DFT results

crystal & symmetry & system & theory & remark & result & experiment \\
\hline
Ca5I2O12 & P1 & - & DFT (PBE) & - & density 4.04 g/cm3; energy above the convex hull of competing phases -131 meV atom⁻¹; cohesive energy (E$_{coh}$) 4.47 eV per atom & - \\
silver tetrafluoroaurate & C2/m & - & r2SCAN meta-GGA & - & enthalpy of formation -1.3 eV per atom & - \\
RbAsF6 & R-3 & - & r2SCAN meta-GGA & - & density 3.79 g/cm3; energy above the convex hull of competing phases -256 meV atom⁻¹; cohesive energy (E$_{coh}$) 3.77 eV per atom & - \\
dibarium ferrite & Pbam & - & r2SCAN meta-GGA & - & density 6.04 g/cm3; energy above the convex hull of competing phases -2 meV atom⁻¹; cohesive energy (E$_{coh}$) 5.39 eV per atom & - \\
BaFe$_{2}$(PO$_{4}$)$_{2}$ & R-3 & - & r²SCAN+U & - & atomic volume 12 A^3/atom & - \\
Ra$_{3}$Ni$_{3}$O$_{8}$ (radium nickel oxide) & P-3m1 & - & r²SCAN+U & - & enthalpy of formation -1.7 eV per atom & - \\
KC$_{8}$Cl & P3m1 & - & HSE06 hybrid DFT & - & computed E$_{gap}$ 0.0 eV & - \\
LaY3P4 & R-3m & - & r²SCAN+rVV10 & - & enthalpy of formation -1.9 eV per atom & - \\
Pb2Bi2Te4S & P-3m1 & - & r²SCAN+rVV10 & - & magnetization M 0.0 μB per atom & - \\
K$_{2}$Sr$_{2}$CuO$_{2}$(CO$_{3}$)$_{2}$ & Cmce & - & r²SCAN linear response & - & magnon bandwidth from linear-response theory 515 meV; Weiss constant θ from linear-response J$_{ij}$ -333 K; linear-response magnon speed 142.9 km/s & - \\
CrRu$_{3}$Si$_{3}$Te & R3 & NM calculation & r2SCAN meta-GGA & - & atomic volume 14 A^3/atom & - \\
MnHPO4·H2O & Ama2 & - & r²SCAN+U+rVV10 & - & enthalpy of formation -1.8 eV per atom & - \\
filled skutterudite EuRu$_{4}$Sb$_{12}$ & - & - & r2SCAN meta-GGA & the magnetic order is undecided & magnetization M 0.4 μB per atom & saturation moment per atom 0.4294 μB (1.8 K, magnetisation) \\
K$_{2}$MgCl$_{2}$F$_{2}$ & I4/mmm & - & r2SCAN meta-GGA & - & density 2.58 g/cm3; energy above the convex hull of competing phases 82 meV atom⁻¹ & - \\
trititanium tetranitride & I4/mmm & - & r2SCAN meta-GGA & - & atomic volume 10 A^3/atom & - \\
iron thiochromite & R-3m & - & DFT (PBE) & - & atomic volume 18 A^3/atom & FeCr2S4 (Fd-3m): volume 17.85 Å³/atom (diffraction) \\
LaPtIn$_{2}$ intermetallic & Cmcm & - & r2SCAN meta-GGA & - & enthalpy of formation -0.9 eV per atom & - \\
KMnVO4 & P-3 & - & r²SCAN+U & - & lowest energy among non-FM spin configurations, referenced to FM -8 meV per magnetic atom & - \\
Mn$_{2}$Hf$_{3}$O$_{8}$ (manganese hafnium oxide) & R-3m & - & DFT (PBE) & - & atomic volume 13 A^3/atom & - \\
thallous hydroxide & P-3m1 & - & rev-vdW-DF2 & - & atomic volume 18 A^3/atom & - \\
Mg$_{2}$CoF$_{6}$ (magnesium cobalt fluoride) & P4$_{2}$/mnm & - & r²SCAN+U & - & computed E$_{gap}$ 4.1 eV & - \\
ordered Rb$_{0.5}$Na$_{1.5}$PtC$_{2}$ & P-3m1 & - & HSE06 hybrid DFT & - & computed E$_{gap}$ 0.8 eV & - \\
Na$_{2}$NiTiO$_{4}$ (sodium nickel titanium oxide) & Pmma & element: Na & r²SCAN+U & - & mean binding energy of sodium in the compound 3.64 eV per atom; average voltage for full Na extraction 3.64 V; volume expansion on Na insertion, relative to the empty host 23.0 %; energy above competing phases after complete Na removal 224 meV atom⁻¹; cathode specific energy vs. Na metal 901 Wh/kg & - \\
Dy2O3 & R-3c & - & r2SCAN meta-GGA & - & enthalpy of formation -3.9 eV per atom & Dy2O3 (α cubic, Ia-3): formation enthalpy -1866 kJ/mol \\